DFT results

| formula | symmetry | system | method | volume per atom [Å^3/atom] | observed |
|---|---|---|---|---|---|
| monoclinic Mo3Ta2V2 | C2/m | - | r2SCAN meta-GGA | 15.7 | - |
| SrLu2HfO6 | R-3 | -2% biaxial strain in the (0001) plane | PET-OMat-S (machine-learned potential) | 14.7 | - |
| trigonal barium magnesium tantalate (Ba3MgTa2O9) | P-3m1 | at 6 GPa | DFT (PBEsol) | 13.0 | Ba3MgTa2O9 (P-3m1) at ambient pressure: volume = 13.65 Å³/atom (diffraction) |
| In2Al5As4Sb3 | R3m | - | PET-OMat-S (machine-learned potential) | 27.9 | - |
| Pt2In3 | P-3m1 | -3% uniaxial strain along [0001] | DFT (PBEsol) | 19.6 | - |
| tetragonal Al3Co4Ti | I4/mmm | at 6 GPa | r2SCAN meta-GGA | 11.4 | - |
| rhombohedral Al4AsGaSb4 | R3m | - | PET-OMAD-S (machine-learned potential) | 27.9 | - |
| tetragonal Al4FeIr2 | P4_2/mmc | - | r2SCAN meta-GGA | 14.2 | - |
| monoclinic C4H12CuN2O4 | P2_1/c | - | r2SCAN+D3(BJ) | 8.1 | volume = 8.71 Å³/atom (295 K, diffraction) |
| Pt2S3 | R-3m | at 4.5 GPa | r2SCAN+D3(BJ) | 16.6 | - |
| rhombohedral As2GeTe4 | R-3m | +2% uniaxial strain along [11-20] | r2SCAN+rVV10 | 28.0 | - |
| CaCo2As2 | I4/mmm | - | r2SCAN meta-GGA | 16.2 | - |
| Ir8Si | I4/mmm | - | HSE06 hybrid DFT | 13.9 | - |
| MnFeZn4 | Immm | - | DFT (PBEsol) | 12.9 | - |
| orthorhombic MgPd4Ti | Cmmm | - | MS-PBEl | 15.3 | - |
| tetragonal Ba2GaOSr | P4/mmm | - | BLYP | 32.5 | - |
| tetragonal AsBaPd2Sb | I4/mmm | - | r2SCAN meta-GGA | 23.1 | - |
| hexagonal silica (SiO2) | P6_222 | - | non-SCC DFTB (tight binding) | 13.0 | volume = 13.23 Å³/atom (diffraction) |
| hexagonal FeGeMn | P6_3/mmc | - | OFR2 | 11.9 | - |
| monoclinic Hg3Te5Zn2 | Cm | - | r2SCAN meta-GGA | 32.5 | - |
| tetragonal Ca2Sb2SeSr2 | I4/mmm | - | SevenNet-0 (machine-learned potential) | 35.0 | - |
| gamma-MoNi3 | - | - | DFT-LDA | 11.1 | volume = 11.90 Å³/atom (diffraction) |
| tetragonal AsPRu2Y | I4mm | - | r2SCAN meta-GGA | 16.5 | - |
| tetragonal uranium diantimonide (USb2) | P4/nmm | - | SevenNet-0 (machine-learned potential) | 26.9 | volume = 26.59 Å³/atom (diffraction) |